TaHfSi<sub>2</sub> (Pmm2, No. 25), at p = 2.5 GPa | PET-MAD-S 1.6 (machine-learned potential) | volume 16 Å³/atom
WZ InP | r²SCAN | volume 26 Å³/atom [measured: InP (F-43m): volume = 25.27 Å³/atom (diffraction)]
ordered AlIn<sub>0.5</sub>Ga<sub>0.5</sub>O<sub>3</sub> (R3, No. 146) | SevenNet-l3i5 (machine-learned potential) | volume 10 Å³/atom
CuAgBr<sub>2</sub> (R3m, No. 160), [0001] axis strained uniaxially by +2.25% | PET-OMAD-S (machine-learned potential) | volume 25 Å³/atom
Ru<sub>2</sub>LaP<sub>2</sub> (I4/mmm, No. 139) | AM05 | volume 17 Å³/atom
Cd<sub>7</sub>Si (P4/mmm, No. 123), [001] axis strained uniaxially by +1% | r²SCAN | volume 21 Å³/atom
wurtzite CdSe | PBEsol+D3(BJ) | volume 27 Å³/atom [measured: volume = 28.05 Å³/atom (diffraction)]
ordered SnS<sub>0.5</sub>Se<sub>0.5</sub> (R-3m, No. 166) | PET-OMat-S (machine-learned potential) | volume 26 Å³/atom